First-principles data

Calculations on BaPdZn$_{3}$ in I4mm with PET-OMAD-S (machine-learned potential) yield an incompressibility of 55 GPa.
Calculations on chalcopyrite silver aluminum telluride (+1.6% uniaxial strain along [110]) with r2SCAN yield a cell volume per atom of 30.9 Å3/atom. Experimentally, unstrained AgAlTe2 (I-42d) has a volume of 29.31 Å³/atom (diffraction).